Q: What does MACE-MPA-0 (machine-learned potential) give for Sr2TiNbO6 [P4/mmm] (+3% biaxial strain in the (001) plane) (remark: without LO-TO splitting)?
A: The ω_max(Γ) is 609 cm^-1.

Task: estimate the PET-OMAD-S (machine-learned potential) result for MoWGe2 [P21] (remark: without LO-TO splitting).
Answer: ω_max(Γ) 303 cm^-1

Q: What does GFN1-xTB (tight binding) give for Nb3ReS8 [R3m] (remark: without LO-TO splitting)?
A: The ω_max(Γ) is 374 cm^-1.

Task: estimate the PET-OMat-S (machine-learned potential) result for a two-dimensional structure of MgC12 (on the lattice of CdC12) (remark: without LO-TO splitting).
Answer: ω_max(Γ) 1543 cm^-1

Q: What does GGA-PBE give for GaYP2 [P3m1] (remark: without LO-TO splitting)?
A: The ω_max(Γ) is 330 cm^-1.

Q: What does GGA-PBEsol give for fct FePt (+1.5% biaxial strain in the (001) plane, other dimensions held) (remark: without LO-TO splitting)?
A: The ω_max(Γ) is 225 cm^-1.

Task: estimate the r²SCAN result for hexagonal-diamond Ge (remark: without LO-TO splitting).
Answer: ω_max(Γ) 301 cm^-1
In experiments on Ge (P63/mmc), the highest zone-centre phonon is 299 cm⁻¹ (4-layer polytype, powder, Raman).

Task: estimate the GGA-PBE result for InGaN2 [P3m1] (+2% biaxial strain in the (0001) plane, other dimensions held) (remark: without LO-TO splitting).
Answer: ω_max(Γ) 591 cm^-1

Q: What does PET-OMat-S (machine-learned potential) give for Zn6SnSe7 [I4/mmm] (remark: without LO-TO splitting)?
A: The ω_max(Γ) is 173 cm^-1.

Q: What does GGA-PBEsol give for Ti3GeO8 [Cmmm] (on the lattice of Sn3GeO8) (remark: without LO-TO splitting)?
A: The ω_max(Γ) is 663 cm^-1.

Task: estimate the GGA-PBE result for Mg5HgSe2Te4 [P3m1] (remark: without LO-TO splitting).
Answer: ω_max(Γ) 302 cm^-1

Q: What does GGA-PBE give for cubic perovskite MgSnO3 (remark: without LO-TO splitting)?
A: The ω_max(Γ) is 755 cm^-1.

Task: estimate the DFT-LDA result for Al3InGaN5 [R3m] (remark: without LO-TO splitting).
Answer: ω_max(Γ) 773 cm^-1

Task: estimate the GGA-PBEsol result for TiZn [Pm-3m] (on the lattice of TiFe) (remark: without LO-TO splitting).
Answer: ω_max(Γ) 315 cm^-1

Task: estimate the SevenNet-l3i5 (machine-learned potential) result for Ba2ZrVS6 [P-3m1] (remark: without LO-TO splitting).
Answer: ω_max(Γ) 367 cm^-1

Task: estimate the PET-MAD-S 1.6 (machine-learned potential) result for CuTlSSe [Pmm2] (remark: without LO-TO splitting).
Answer: ω_max(Γ) 260 cm^-1